Simulation summary

- C15 YFe2 (Fd-3m, No. 227): r2SCAN+D3 magnetic moment per atom 1.23 Bohr magnetons per atom [lab value: saturation moment per atom = 0.967 μB (cubic, magnetization)]
- Na2CdGe2Se6 (Cc): rev-vdW-DF2 volume per atom 27.7 Å3/atom [lab value: volume = 27.11 Å³/atom (296 K, diffraction)]
- ScAlO3 perovskite: r2SCAN+D4 rigidity modulus μ of the isotropic aggregate 135 GPa, orientation-averaged Young's modulus 338 GPa, ν (polycrystalline) 0.258, C11 467 GPa, C12 161 GPa, C13 143 GPa [lab value: shear modulus = 140 GPa (perovskite, isotropic aggregate)]
- B2 ZrRu (Pm-3m, No. 221): DFT-r2SCAN magnetic moment per atom 0.00 Bohr magnetons per atom
- β-MnS (F-43m): optB86b-vdW volume per atom 20.1 Å3/atom [lab value: volume = 21.95 Å³/atom (diffraction)]
- K2EuSiSe5 (P2_1/c, No. 14): DFT-r2SCAN Eu spin magnetic moment ms 6.85 Bohr magnetons
- Li2SiO3 (Cmc2_1, No. 36), geometry: r2SCAN: G0W0 from HSE06 calculated band gap Eg 9.44 eV
- perovskite KMgF3 (Pm-3m, No. 221): BEEF-vdW formation energy -3.43 eV/atom